## ZrTa₅C₆ [P-3m1, trigonal]
PET-OMat-S (machine-learned potential) results
mean atomic volume: 11.5 Å3/atom

## fcc yttrium trihydride, (001) biaxial strain, ε = +2.4%
PET-OMat-S (machine-learned potential) results
mean atomic volume: 8.7 Å3/atom
measured: unstrained YH3 (P-3c1): volume 9.57 Å³/atom (diffraction)

## ordered InP₀.₁₂₅As₀.₈₇₅ [I-42m, tetragonal]
GFN1-xTB (tight binding) results
mean atomic volume: 27.9 Å3/atom

## ordered In₀.₇₅Ga₀.₂₅P [P-4m2, tetragonal], (001) biaxial strain, ε = -0.8%
MACE-MPA-0+D3(BJ) (machine-learned potential) results
mean atomic volume: 24.3 Å3/atom

## B1 hafnium nitride, (001) biaxial strain, ε = +3%
SCAN results
mean atomic volume: 11.9 Å3/atom
measured: unstrained HfN (Fm-3m): volume 11.53 Å³/atom (diffraction)

## InAl₂BN₄ [P3m1, trigonal]
DFT-r2SCAN results
mean atomic volume: 10.5 Å3/atom

## defect chalcopyrite zinc thiogallate [I-4, tetragonal]
rev-vdW-DF2 results
mean atomic volume: 20.8 Å3/atom

## TaNbO5 [P2/m]
DFT-PBEsol results
mean atomic volume: 13.8 Å3/atom